DFT results

According to LDA+U, Mg2Cd2HgSe5 in Imm2, no. 44 has a theoretical band gap of 0.76 eV.
According to SCAN0, Rb2CsIrO6 in Fm-3m, no. 225 has a theoretical band gap of 2.22 eV.
According to DFT-HSE06, BaGaAs in P3m1, no. 156 (on the lattice of BaGaSb) has a theoretical band gap of 0.72 eV.
At the TASK level, BeZn4Se5 in R3m shows a theoretical band gap of 3.19 eV.
At the DFT-HSE06 level, MgCd2ZnSO3 in Pm, no. 6 (-0.8% uniaxial strain along [010]) shows a theoretical band gap of 1.64 eV.
At the DFT-HSE06 level, CsO3Cl in R3m shows a theoretical band gap of 7.31 eV.
According to LMBJ, MgGaTlSe2Te2 in C2, no. 5 has a theoretical band gap of 0.93 eV.
At the DFT-HSE06 level, In4Al2N3Sb3 in P3m1, no. 156 shows a theoretical band gap of 0.00 eV.
At the DD-RSH-CAM level, cubic CaZrF6 in Fm-3m (+2.4% biaxial strain in the (001) plane) shows a theoretical band gap of 14.28 eV.
At the DFT (LDA) level, LaPdMnGe2 in F222, no. 22 shows a theoretical band gap of 0.00 eV.
According to DFT-HSE06, Ca6Se3O2 in C2/m, no. 12 (+1% biaxial strain in the (001) plane) has a theoretical band gap of 0.72 eV.
At the DFT-HSE06 level, LaZrSi in P4/nmm, no. 129 shows a theoretical band gap of 0.00 eV.
According to MVS, K2AgNbO4 in I-4, no. 82 has a theoretical band gap of 2.96 eV.
At the DD-r2SCANH level, Ba3PtO4 in I4/mmm, no. 139 (+1% biaxial strain in the (001) plane, other dimensions held) shows a theoretical band gap of 3.71 eV.
According to rev-vdW-DF2, Hf2TiSiO8 in I-4m2, no. 119 has a theoretical band gap of 3.69 eV.
According to DFT-PBEsol, CaMg2SeS2 in Immm, no. 71 has a theoretical band gap of 2.73 eV.
At the evGW@r2SCAN level, BiInO3 in R3c shows a theoretical band gap of 4.54 eV.
At the rSCAN level, Ga4PAs3 in P-4m2, no. 115 shows a theoretical band gap of 1.29 eV. As measured, Ga4PAs3 (alloy, F-43m) has a band gap of 1.72 eV (film, photoluminescence).
According to HSE12, Sc2SSe2 in Immm, no. 71 has a theoretical band gap of 1.53 eV.
According to DFT-HSE06, GeO2 in Pnma has a theoretical band gap of 4.61 eV. As measured, GeO2 (amorphous) has an optical gap of 5.6 eV (absorption edge, fused glass).
According to DFT-HSE06, HfRhNiCu in Pmmm, no. 47 (-0.8% biaxial strain in the (001) plane) has a theoretical band gap of 0.00 eV.
At the DFT-HSE06 level, WMoIrCo in Pmmm, no. 47 (+2.4% biaxial strain in the (001) plane) shows a theoretical band gap of 0.00 eV.
According to DFT-r2SCAN, ZnGa4P4S in R3m has a theoretical band gap of 1.83 eV.
According to DFT-HSE06, Sr2Ag2AsPO8 in Amm2, no. 38 has a theoretical band gap of 3.37 eV.
According to DFT-PBEsol, B8 AlAs (+2% uniaxial strain along [0001], other dimensions held) has a theoretical band gap of 0.00 eV. As measured, unstrained AlAs (F-43m) has a band gap of 2.17 eV (298 K).
At the DFT (LDA) level, PbCd2Hg2Se5 in I-4m2, no. 119 shows a theoretical band gap of 0.17 eV.
According to B3LYP, Na2CaSnSTe3 in Cm, no. 8 (+1% biaxial strain in the (100) plane) has a theoretical band gap of 2.16 eV.
According to DFT (LDA), Ti3MoN2 in Imm2, no. 44 has a theoretical band gap of 0.00 eV.
According to PBE0+SOC, Mg2PbSe2S in C2/m, no. 12 has a theoretical band gap of 1.87 eV.
According to DFT (LDA), LiNbO3-type MgSnO3 has a theoretical band gap of 2.62 eV. Experimentally, MgSnO3 (phase not stated) has an optical gap of 3.38 eV (film, direct allowed, spray-deposited from 1:1 Mg:Sn solution, annealed at 500 C, Tauc plot).
According to DFT-HSE06, ScAlN2 in P3m1, no. 156 (at 2.5 GPa) has a theoretical band gap of 4.47 eV.
According to DFT-PBEsol, PdPt5Ag2 in Immm (-0.8% uniaxial strain along [001]) has a theoretical band gap of 0.00 eV.